Calculated properties

Formula & Symmetry & Case & Theory & Remark & Average volume per atom [Å³ per atom] & observed \\
\hline
Ag2Au2CaBa & P-3m1, #164 & at 8 GPa & HSE06 & - & 23.0 & - \\
sinoite (disilicon dinitride oxide) & - & - & MS1 & - & 12.0 & volume 11.81 Å³/atom (diffraction) \\
InTlRb2Te2 & Pm, #6 & - & r2SCAN+SOC & - & 42.1 & - \\
Cu2SrGeP & I4mm, #107 & - & LDA & - & 16.5 & - \\
CuMgO2 & P4/mmm, #123 & - & OFR2 & - & 9.9 & - \\
Ga4PAsSb2 & P-4m2 & - & SevenNet-l3i5 (machine-learned potential) & - & 25.7 & - \\
GaCdZr4 & I422, #97 & +1% uniaxial strain along [110] & r2SCAN+SOC & - & 21.5 & - \\
RhNa2 & Fm-3m, #225 & at 3 GPa & PBEsol & - & 22.0 & - \\
ordered PbSe0.8Te0.2 & R-3m, #166 & -1% biaxial strain in the (0001) plane & GFN1-xTB (tight binding) & - & 26.6 & - \\
niobium gallium carbide & R3m, #160 & - & MACE-MPA-0 (machine-learned potential) & - & 14.8 & - \\
NiAs-type MgSe & P63/mmc & - & r2SCAN & - & 20.5 & - \\
Au4Pt & I4/m, #87 & -0.75% biaxial strain in the (100) plane & PBEsol & - & 16.5 & - \\
NbLaSr2O6 & I4/m, #87 & - & SevenNet-l3i5 (machine-learned potential) & - & 15.6 & - \\
AlNaTe2 & C2, #5 & - & PET-OMat-S (machine-learned potential) & - & 47.1 & - \\
3R-WSe2 & R3m & -0.5% biaxial strain in the (0001) plane & LDA & - & 19.4 & unstrained WSe2 (P63/mmc): volume 20.15 Å³/atom (diffraction) \\
Cu3Au2 & I4/mmm, #139 & at 6 GPa & PBEsol & - & 13.2 & - \\
CuAg3Si2Se6 & P1 & at 0.5 GPa & LDA & - & 22.3 & - \\
Pb2C & I-4m2, #119 & - & PBEsol & - & 24.4 & - \\
Al2SrTe4 & I422, #97 & - & rVV10 & - & 33.9 & - \\
ErCsTe2 & R-3m, #166 & - & r2SCAN & not the ground state; doubtful: the cell isn't fully relaxed & 39.7 & - \\
Rh2B & Pnnm, #58 & - & HSE06 & - & 11.7 & - \\
ZrHf3C2N2 & P4mm, #99 & - & PBEsol & - & 11.9 & - \\
AgTi2ZrN & P4/mmm, #123 & -1% uniaxial strain along [110] & PBEsol & - & 14.9 & - \\
ZnSiN2 & R3m & at 9 GPa & PBEsol & - & 10.0 & - \\
Ba2CaO3 & Immm & - & r2SCAN+D4 & - & 18.6 & - \\
Zn2Pt2IrNiTa2 & C222, #21 & - & AM05 & - & 14.4 & - \\
Rh4GaAl3 & P4/mmm & - & PBEsol & - & 13.2 & - \\
ordered Sn0.25Si0.25Ge0.5 & Pmn2_1, #31 & - & GFN1-xTB (tight binding) & - & 25.4 & - \\
InPtRhZr & I-4m2, #119 & - & PBEsol & - & 16.9 & - \\
silicon carbide & Imm2, #44 & at 15 GPa & r2SCAN & - & 10.2 & SiC (R3m) at ambient pressure: volume 10.33 Å³/atom (diffraction) \\
α-lithium oxide & - & -1% uniaxial strain along [001] & PBEsol+D3(BJ) & - & 7.7 & unstrained Li2O (Fm-3m): volume 8.19 Å³/atom (diffraction) \\
YInP2O8 & I-4m2 & - & PBEsol & - & 11.5 & - \\